First-principles data

rock-salt scandium(III) nitride (#225) / WC (remark: without LO-TO splitting) / highest phonon wavenumber at q = 0 (without LO–TO splitting) 313 cm-1 [experimental value: ScN (Fm-3m): highest zone-centre phonon = 340.7 cm⁻¹ (film, spectroscopic ellipsometry)]
SrCdSn (#186) / DFT-PBEsol / volume per atom 28 A^3/atom
NaCd2GaO4 (I-42m) / DFT-r2SCAN / hole conductivity effective mass (directional harmonic mean) 0.689 m₀
LuAuTe2 (R-3m) / PET-OMat-S (machine-learned potential) / compression modulus 37 GPa
CaHN (#62) / PET-MAD-S 1.6 (machine-learned potential) / volume per atom 11 A^3/atom
Sn2S3Se (Pmn21) / HISS+SOC / calculated E_g 1.9 eV
Be₃Zn₂SeTe₄ (#160) / PET-MAD-S 1.6 (machine-learned potential) / volume per atom 24 A^3/atom
TaN (Pm-3m) / DFT-PBEsol / minimum optical phonon frequency ω_min at the Γ point (imaginary modes negative) 131.8 cm-1
Cu₂CdSnS₂Se₂ (#5) / DFT-PBEsol / compression modulus 68 GPa
LaZnGe₃ (#119) / MACE-MPA-0 (machine-learned potential) (remark: doubtful: it relaxed to a cell whose proportions differ from the given one's by over 8%; without LO-TO splitting) / highest phonon wavenumber at q = 0 (without LO–TO splitting) 145 cm-1
ordered Mg₀.₂₅Zn₀.₇₅S (#215), (001) plane strained biaxially by -3% / PBEsol on HSE06 bands + spin-orbit coupling / directionally averaged electron mobility at 300 K 386.9 cm2/V·s / average in-plane electron mobility at 300 K (strain plane) 383.2 cm2/V·s / μ_e at 300 K (⊥ strained plane) 394.3 cm2/V·s / μ_h (300 K, directional average) 44.22 cm2/V·s / mean mobility of holes parallel to the strained plane at 300 K 46.15 cm2/V·s / hole mobility μ_⊥ at 300 K (perpendicular to the strain plane) 40.34 cm2/V·s
w-boron nitride, uniaxial strain ∥ [11-20]: -4.5% / DFT-PBEsol (remark: without LO-TO splitting) / highest phonon wavenumber at q = 0 (without LO–TO splitting) 1156 cm-1 [experimental value: unstrained BN (hexagonal, P63/mmc): highest zone-centre phonon = 1370 cm⁻¹ (Lorentz oscillator parameters from literature infrared data)]